Simulation summary

GGA-PBEsol run on Cl6GeK2Zn (No. 146) finished: atomic volume = 30.9 A^3/atom
r2SCAN meta-GGA run on C4VW3 (No. 35) finished: EPC constant λ = 0.425, mean free path of electrons at 300 K = 6.856 nm
SG4 run on AlAuSSe (No. 24) finished: lowest zone-center optical phonon frequency (negative if imaginary) = -41.84 cm⁻¹
EAM (force field) run on L12 Pt3Zr (No. 221), biaxially strained by +0.75% in the (001) plane (remark: without LO-TO splitting) finished: maximum zone-center phonon frequency (no LO-TO splitting) = 180 cm⁻¹
vdW-DF3-opt2 run on Au3Ti (No. 123) finished: formation energy from the elements = -0.29 eV atom⁻¹
GGA-PBEsol run on Cu2S3SeSiZn (No. 8) finished: lowest zone-center optical phonon frequency (negative if imaginary) = 75.03 cm⁻¹
PET-MAD-S 1.6 (machine-learned potential) run on ordered Ge0.5Si4.5C (No. 25), uniaxial strain ε = +2.4% along [100] (remark: without LO-TO splitting) finished: maximum zone-center phonon frequency (no LO-TO splitting) = 649 cm⁻¹
r2SCAN meta-GGA run on ordered YTe0.5Se0.5 (No. 160), uniaxial strain ε = +1.5% along [11-20] finished: c-axis lattice parameter = 21.68 Å, density ρ = 5.963 g/cm3, average nearest-neighbor distance = 2.911 Å, d_min(Y–first shell) = 2.821 Å, longest Y bond length in the first coordination shell = 3.159 Å, mean transverse strain ε_trans = -0.414 %
evGW0@r2SCAN run on vacancy-ordered double perovskite Br6Cs2Sn finished: computed minimum direct energy gap = 3.982 eV
r2SCAN meta-GGA run on Al3BN4 (No. 215), biaxially strained by -0.5% in the (110) plane (remark: without LO-TO splitting) finished: maximum zone-center phonon frequency (no LO-TO splitting) = 793 cm⁻¹
optB88-vdW run on Ba4InGa5Si2 (Imm2) finished: density of states within about 0.4 eV of the Fermi energy = 0.517 states/eV per atom
r2SCAN meta-GGA run on IrRhTi4 (No. 123) finished: formation energy from the elements = -0.73 eV atom⁻¹
r2SCAN meta-GGA run on Cu2Mg3Se5 (No. 166) finished: density ρ = 5.167 g/cm3, average nearest-neighbor distance = 2.649 Å, lattice parameter a = 3.786 Å, c-axis lattice parameter = 46.21 Å, average Cu-site bond length (6 nearest neighbors) = 2.613 Å
r2SCAN+D4 run on BCuGaNaO4 (No. 82) finished: atomic volume = 9.9 A^3/atom
HISS+SOC run on KNaTl2I4 (P2/m) finished: computed minimum direct energy gap = 3.404 eV
LDA+SOC run on BaGeRhSi2 (No. 107) finished: computed bandgap energy = 0.00 eV
HSE06+D3(BJ) run on ordered In2Se2.5S0.5 (No. 8) finished: computed minimum direct energy gap = 1.248 eV
GGA-PBEsol run on CaO6TaV (No. 8) finished: bulk modulus K = 24 GPa
PET-OMAD-S (machine-learned potential) run on O4SiTi (No. 119) finished: Debye temperature Θ_D from the average sound velocity = 441.0 K
mBEEF run on karrooite (MgO5Ti2) (No. 63) finished: formation energy from the elements = -3.31 eV atom⁻¹ [experiment: formation enthalpy = -2509 kJ/mol (298 K, NIST-JANAF thermochemical tables)]
r2SCAN+D3(BJ) run on 1T-Se2Sn (No. 164) finished: formation energy from the elements = -0.44 eV atom⁻¹ [experiment: formation enthalpy = -124.7 kJ/mol (298 K)]
HSE06 hybrid DFT run on AcLu3O6 (No. 8) finished: bulk modulus K = 141 GPa
r2SCAN meta-GGA run on CuNiRhTa (No. 119) finished: atomic volume = 13.3 A^3/atom
r2SCAN meta-GGA run on Ba2LuWO6 (C2/m) finished: density ρ = 8.401 g/cm3, average nearest-neighbor distance = 2.185 Å, lattice parameter a = 10.20 Å, b-axis lattice constant = 5.886 Å, c-axis lattice parameter = 5.886 Å, conventional unit-cell parameter β = 125.3 deg